First-principles data

| Crystal | Space group | System | Functional | Remark | Result | experimental value |
|---|---|---|---|---|---|---|
| hexagonal Be2Pt3Sr | P6/mmm, No. 191 | - | phonons alone in r2SCAN, at 300 K | - | electronic mean free path ℓ at T = 300 K calculated with r²SCAN 14.8 nm | - |
| hexagonal Al3ClNa4O12Si3 | P63, No. 173 | - | r2SCAN | without LO-TO splitting | ω_max(Γ) 1134 1/cm | - |
| Na2ZnPb | Cmcm | - | r2SCAN+rVV10 | - | mass per unit volume 5.00 g cm⁻³; E_hull (compound itself excluded from the hull) 42 meV atom⁻¹; atomization energy per atom 1.91 eV per atom; electronic DOS g(EF) 0.12 per eV per atom | - |
| orthorhombic cesium triborate (CsB3O5) | P212121, No. 19 | gap: HSE06, wavelength: 589, thickness: 500 | an independent-particle absorption spectrum (r2SCAN, shifted to HSE06's gap) | - | calculated optical absorption edge minus bandgap 0.60 eV; real part of the complex refractive index at 589 nm 1.58; birefringence Δn at 589 nm 0.039 | size of the birefringence 0.059 (single crystal, approximate) |
| tetragonal HgRuSc2 | P4/mmm, No. 123 | - | r2SCAN, for the best-conducting or the mean polarisation | above a zero of ε1 at 2.25 eV that is too damped to count | ħω_p of the lowest plasmon (most conductive polarisation or polarisation average) 12.58 eV | - |
| rhombohedral As2CsCu3K2 | R-3m, No. 166 | gap: own, wavelength: 589, thickness: 500 | r2SCAN+rVV10 with independent particles and r2SCAN+rVV10's gap | - | spread in the absorption edge across light polarizations 0.32 eV; linear absorption coefficient at a wavelength of 589 nm 21.30 per μm; maximum theoretical power conversion efficiency (PCE) of a solar absorber layer 500 nm thick 30.9 %; independent-particle electronic dielectric constant 8.14 | - |
| HgB2S4 | P-1 | - | r2SCAN | - | magnetic moment 0.00 Bohr magnetons per atom | - |
| orthorhombic La2O4STi | Imm2, No. 44 | - | r2SCAN with independent particles and G0W0's gap, at 315 nm | - | birefringence Δn at 315 nm for a photon energy below the direct gap 0.116; refractive index at 315 nm (for photon energies below the direct gap) 2.25 | - |
| hexagonal PbRh | P6/mmm, No. 191 | - | r2SCAN | - | ΔEf -0.13 eV per atom | formation enthalpy -33 kJ/mol (high-temperature direct synthesis calorimetry) |
| hexagonal BrRhSe | P63mc, No. 186 | - | optB86b-vdW | - | ΔEf -0.43 eV per atom | - |
| orthorhombic IO2Ta | Cmcm, No. 63 | - | r2SCAN | - | electric field gradient Vzz at the I site -38.54 10²¹ V/m²; I quadrupolar asymmetry parameter ηQ 0.13; highest ¹²⁷I nuclear quadrupole resonance (NQR) frequency 191.7 MHz | - |
| HfNb2C3 | P-3m1 | wavelength: 633, thickness: 10 | PBEsol, for the best-conducting or the mean polarisation | above a zero of ε1 at 1.88 eV that is too damped to count | ħω_p of the lowest plasmon (most conductive polarisation or polarisation average) 21.94 eV | - |